Crystal & Symmetry & System & Theory & Result & experiment \\
\hline
Sr2SnPbO6 & P4/mmm & - & GGA-PBE & density 6.705 g/cm³; mean distance to the nearest neighbour 2.241 Å; lattice constant a 4.195 Å; lattice constant c 8.404 Å; mean distance from the Sn site to its 6 nearest neighbours 2.075 Å & - \\
δ-TaN & Fm-3m & - & GGA-PBE & density 15.04 g/cm³; mean distance to the nearest neighbour 2.208 Å; lattice constant a 4.415 Å; mean distance from the Ta site to its 6 nearest neighbours 2.208 Å & density 15.6 g/cm³ (δ, fcc), a = 4.33 Å (cubic) \\
FeCoP & Pnma & - & GGA-PBEsol & density 7.711 g/cm³; mean distance to the nearest neighbour 2.158 Å; lattice constant a 5.578 Å; lattice constant b 3.485 Å; lattice constant c 6.459 Å; mean distance from the Fe site to its 13 nearest neighbours 2.568 Å & - \\
Pb2ZrRuO6 & P4/mmm & - & GGA-PBEsol & density 8.867 g/cm³; mean distance to the nearest neighbour 2.157 Å; lattice constant a 4.032 Å; lattice constant c 8.094 Å; mean distance from the Ru site to its 6 nearest neighbours 1.997 Å & - \\
HfSiC2 & P3m1 & - & GGA-PBEsol & density 7.391 g/cm³; mean distance to the nearest neighbour 1.972 Å; lattice constant a 3.305 Å; lattice constant c 10.95 Å; mean distance from the Hf site to its 4 nearest neighbours 2.113 Å & - \\
Cd3HgZnSe5 & Cm & Cm order with 67% unlike pairs & r²SCAN & density 5.999 g/cm³; mean distance to the nearest neighbour 2.567 Å; lattice constant a 7.401 Å; lattice constant b 21.38 Å; lattice constant c 7.407 Å; β of the conventional cell 109.4 ° & - \\
ordered InP0.8Sb0.2 & Imm2 & - & GGA-PBE & density 4.826 g/cm³; mean distance to the nearest neighbour 2.606 Å; lattice constant a 4.304 Å; lattice constant b 21.55 Å; lattice constant c 6.081 Å; mean distance from the In site to its 4 nearest neighbours 2.640 Å & - \\
PbSi5C2Ge4 & Cm & - & r²SCAN & density 4.926 g/cm³; mean distance to the nearest neighbour 2.135 Å; lattice constant a 16.36 Å; lattice constant b 3.736 Å; lattice constant c 7.512 Å; β of the conventional cell 103.4 ° & - \\
WTi3S3Se5 & Pm & - & PBE+D3(BJ) & density 5.748 g/cm³; mean distance to the nearest neighbour 2.459 Å; lattice constant a 5.827 Å; lattice constant b 3.336 Å; lattice constant c 12.16 Å; β of the conventional cell 90.80 ° & - \\
Ag2S & P212121 & - & r²SCAN & density 7.506 g/cm³; mean distance to the nearest neighbour 2.572 Å; lattice constant a 4.331 Å; lattice constant b 6.916 Å; lattice constant c 7.320 Å; shortest distance from Ag to another atom 2.552 Å & Ag2S (acanthite, P21/c): density 7.22 g/cm³ \\
LuNi2 Laves phase & - & -0.8% uniaxial strain along [001] & GGA-PBE & density 10.95 g/cm³; mean distance to the nearest neighbour 2.638 Å; shortest distance from Lu to its first shell of neighbours 2.919 Å; longest distance from Lu to its first shell of neighbours 3.065 Å; mean transverse strain 0.292 % & - \\
In4PAs3 & Pm & - & GGA-PBEsol & density 5.395 g/cm³; mean distance to the nearest neighbour 2.594 Å; lattice constant a 7.001 Å; lattice constant b 4.259 Å; lattice constant c 7.381 Å; β of the conventional cell 90.02 ° & - \\
TaSi2 & I4/mmm & - & GGA-PBE & density 8.905 g/cm³; mean distance to the nearest neighbour 2.687 Å; lattice constant a 3.282 Å; lattice constant c 8.211 Å; mean distance from the Ta site to its 10 nearest neighbours 2.706 Å & TaSi2 (C40, P6222): density 9140 kg/m³ \\
Pd & - & -3% biaxial strain in the (110) plane & GGA-PBEsol & density 12.40 g/cm³; mean distance to the nearest neighbour 2.657 Å; shortest distance from Pd to its first shell of neighbours 2.657 Å; longest distance from Pd to its first shell of neighbours 2.854 Å; strain normal to the (110) plane 4.216 % & unstrained Pd (Fm-3m): density 12 g/cm³ (at STP) \\
ordered Mg0.25Zn0.75Se & Pm-3m & - & GGA-PBEsol & density 5.941 g/cm³; mean distance to the nearest neighbour 2.656 Å; lattice constant a 5.312 Å; mean distance from the Se site to its 6 nearest neighbours 2.656 Å & - \\
ordered Sc0.5Ga0.5N & P3m1 & - & GGA-PBEsol & density 4.645 g/cm³; mean distance to the nearest neighbour 1.991 Å; lattice constant a 3.341 Å; lattice constant c 15.83 Å; mean distance from the Sc site to its 4 nearest neighbours 2.056 Å & - \\
GaAlN2 & P3m1 & P3m1 order with 33% unlike pairs & GGA-PBE & density 4.625 g/cm³; mean distance to the nearest neighbour 1.924 Å; lattice constant a 3.172 Å; lattice constant c 15.42 Å & - \\
wurtzite CdS & P63mc & - & GGA-PBEsol & density 4.855 g/cm³; mean distance to the nearest neighbour 2.521 Å; lattice constant a 4.124 Å; lattice constant c 6.710 Å; shortest distance from Cd to another atom 2.521 Å & density 4.82 g/cm³ (300 K), a = 4.136, c = 6.714 Å \\
SrHgTe2 & R-3m & - & GGA-PBEsol & density 7.047 g/cm³; mean distance to the nearest neighbour 3.124 Å; lattice constant a 4.517 Å; lattice constant c 21.75 Å; mean distance from the Sr site to its 6 nearest neighbours 3.290 Å & - \\
Pb3Si & P-4m2 & - & GGA-PBEsol & density 7.682 g/cm³; mean distance to the nearest neighbour 2.783 Å; lattice constant a 4.561 Å; lattice constant c 6.749 Å; mean distance from the Pb site to its 4 nearest neighbours 2.880 Å & - \\
TaV4CN4 & P3m1 & - & GGA-PBE & density 8.107 g/cm³; mean distance to the nearest neighbour 2.097 Å; lattice constant a 2.817 Å; lattice constant c 13.50 Å; mean distance from the V site to its 6 nearest neighbours 2.095 Å & - \\
delta-HAlO2 & Pmn21 & - & GGA-PBEsol & density 3.562 g/cm³; mean distance to the nearest neighbour 1.361 Å; lattice constant a 2.841 Å; lattice constant b 4.186 Å; lattice constant c 4.703 Å; mean distance from the Al site to its 6 nearest neighbours 1.923 Å & density 3.533 g/cm³ (δ), a = 2.832, b = 4.224, c = 4.713 Å (diffraction, on the paper's own axes) \\
A-type Y2O3 & P-3m1 & - & GGA-PBEsol & density 5.659 g/cm³; mean distance to the nearest neighbour 2.257 Å; lattice constant a 3.637 Å; lattice constant c 5.785 Å; shortest distance from Y to another atom 2.185 Å & Y2O3 (bcc, Ia-3): density 5.03 g/cm³ \\
ordered AlSb0.25As0.75 & P-43m & -1.5% uniaxial strain along [001] & GGA-PBE & density 3.774 g/cm³; mean distance to the nearest neighbour 2.518 Å; shortest distance from As to its first shell of neighbours 2.503 Å; longest distance from As to its first shell of neighbours 2.504 Å; mean transverse strain 0.487 % & - \\